Simulation summary

crystal  space group  system  theory  result  measured
zinc-blende CdTe  F-43m  -  DFT (PBEsol)  isotropic shear modulus 14.1 GPa; isotropic Young's modulus 38.1 GPa; isotropic Poisson's ratio 0.346; elastic constant C11 52.7 GPa; elastic constant C12 35.6 GPa; elastic constant C13 35.6 GPa  shear modulus = 14.2 GPa, Young's modulus = 38.4 GPa, Poisson's ratio = 0.41 (zincblende), C11 = 56.2 GPa (zinc blende, 77 K), C12 = 37.4 GPa (zinc blende, 298 K)
AuCl3  P21/c  -  vdW-DF-cx  volume 26.7 Å³ per atom  volume = 26.81 Å³/atom (diffraction)
RbBa2P5O15  Pc  on the r2SCAN structure  CAM-B3LYP  theoretical band gap 10.27 eV  -
tetragonal CsAuI3 perovskite  I4/mmm  -  DFT (PBE)  lattice constant a 8.463 Å; lattice constant c 12.511 Å  a = 8.285, c = 12.085 Å (tetragonal distorted perovskite, single crystal, 298 K, single-crystal X-ray diffraction)
NaB3O5  P21/c  -  HSE06+D3  theoretical band gap 7.16 eV  -
Nd2Te3  Pnma  -  r2SCAN+D4  lattice constant a 12.309 Å; lattice constant b 4.419 Å; lattice constant c 12.018 Å  a = 12.186, b = 4.387, c = 11.869 Å (153 K, diffraction, on the paper's own axes)
CdO  Fm-3m  -  PET-MAD (a learned potential that was trained on r2SCAN), at its own relaxed structure and not DFT's  formation energy -1.27 eV per atom  formation enthalpy = -258.2 kJ/mol (fcc, 298 K)
CsTi3Bi5  P6/mmm  -  r2SCAN meta-GGA  bulk modulus 26 GPa  -
CoGa2O4  Imma  on the r2SCAN+U structure  PBE0  theoretical band gap 3.35 eV  CoGa2O4 (Fd-3m): optical gap = 3.55 eV (single crystal, melt-grown bulk, ellipsometry)
RbAuI3  C2/m  -  r2SCAN meta-GGA  cohesive energy 2.37 eV per atom  -
orthorhombic perovskite BaZrS3  -  -  r2SCAN+rVV10  cohesive energy 5.65 eV per atom  -
Mn3Sn  P63/mmc  -  rVV10  elastic constant C33 281 GPa; elastic constant C44 34.9 GPa; elastic constant C66 78.5 GPa  C33 = 165.3 GPa (hexagonal kagome, antiferromagnetic, single crystal, 300 K, resonant ultrasound spectroscopy), C44 = 52 GPa (hexagonal kagome, antiferromagnetic, single crystal, 300 K, resonant ultrasound spectroscopy), C66 = 50.8 GPa (hexagonal kagome, antiferromagnetic, single crystal, 300 K, resonant ultrasound spectroscopy)